{"formula": "V4Cr3Fe", "sg": "C2, monoclinic", "xc": "LDA", "remark": "doubtful: it includes the strain energy of another functional's geometry", "energy of formation [eV per atom]": -0.13}
{"formula": "BaSrCa2Zn", "sg": "P4/mmm, tetragonal", "xc": "r²SCAN", "volume [Å³ per atom]": 45.0}
{"formula": "In4AlAs5", "sg": "I-4, tetragonal", "xc": "GGA-PBEsol", "volume [Å³ per atom]": 27.0}
{"formula": "Y2ZrP3", "sg": "I4/mmm, tetragonal", "xc": "r²SCAN", "volume [Å³ per atom]": 21.2}
{"formula": "Nb4CN3", "sg": "P2/m, monoclinic", "xc": "r2SCAN+SOC", "energy of formation [eV per atom]": -1.15}
{"formula": "CsRbTl2Hg2S4", "sg": "P2", "xc": "r2SCAN+rVV10", "remark": "doubtful: it relaxed to a cell whose proportions differ from the given one's by over 8%", "volume [Å³ per atom]": 32.3}
{"formula": "AlBN2", "sg": "Pmn21, orthorhombic", "xc": "GGA-PBEsol", "remark": "without LO-TO splitting", "top optical phonon [cm⁻¹]": 993}
{"formula": "La2GaSi2", "sg": "P4/mbm, tetragonal", "case": "cell parameters taken from Y2GaSi2", "xc": "HSE", "calculated band gap [eV]": 0.00}
{"formula": "Si3C2", "sg": "Cm", "case": "+0.8% biaxial strain in the (001) plane", "xc": "HSE", "calculated band gap [eV]": 0.00}
{"formula": "Ir3Pt", "sg": "P4/mmm, tetragonal", "xc": "HSE", "calculated band gap [eV]": 0.00}
{"formula": "In2Al3As4Sb", "sg": "Cm, monoclinic", "xc": "GGA-PBEsol", "energy of formation [eV per atom]": -0.28}
{"formula": "Ga3P2Sb", "sg": "P3m1, trigonal", "experimental value": "Ga3P2Sb (alloy, F-43m): band gap = 1.65 eV (film)", "xc": "MVS", "calculated smallest direct gap [eV]": 0.777}
{"formula": "Sr2LaAgF8", "sg": "I4/mmm, tetragonal", "xc": "GGA-PBEsol", "remark": "doubtful", "hole mass (harmonic mean over directions) [m_e]": 6.468}
{"formula": "ZrTi2S5Se", "sg": "Cm", "xc": "r²SCAN", "remark": "doubtful: the gap is so narrow that the bands may be inverted", "mean electron mass [electron masses]": 0.66}
{"formula": "Sr3Fe2O5", "sg": "Immm", "case": "at 4 GPa", "xc": "r²SCAN", "remark": "without LO-TO splitting", "top optical phonon [cm⁻¹]": 549}
{"formula": "CoAgTe4", "sg": "P2/m, monoclinic", "case": "0.5 GPa", "xc": "LDA", "lowest optical phonon at the zone centre (negative if imaginary) [cm⁻¹]": 69.84}